Task: estimate the DFT-PBEsol result for ordered Ba₀.₅Sr₀.₅ZrO₃ (Pmm2).
Answer: bulk modulus 155 GPa

Task: estimate the PET-OMat-S (machine-learned potential) result for Al₂AgCu intermetallic (P6̄m2).
Answer: bulk modulus 102 GPa

Task: estimate the SevenNet-l3i5 (machine-learned potential) result for BaHfZn₂ intermetallic (P4/mmm) (remark: doubtful: it relaxed to a cell whose proportions differ from the given one's by over 8%).
Answer: bulk modulus 44 GPa

Task: estimate the PET-OMat-S (machine-learned potential) result for Hg2ZnTe3 (C2).
Answer: bulk modulus 16 GPa

Task: estimate the PBEsol+D3(BJ) result for cubic HgF₂.
Answer: bulk modulus 124 GPa
In experiments on it, the bulk modulus is 94.4 GPa (powder, high-pressure X-ray diffraction).

Q: What does DFT-r2SCAN give for Ni4Al3Sn (Im-3m)?
A: The bulk modulus is 171 GPa.

Task: estimate the SevenNet-0 (machine-learned potential) result for Hf₂N₂O (Cmc2₁) (on the lattice of Ti2N2O).
Answer: bulk modulus 84 GPa

Q: What does PET-MAD-S 1.6 (machine-learned potential) give for Ti4ZnGeC2 (P-6m2)?
A: The bulk modulus is 140 GPa.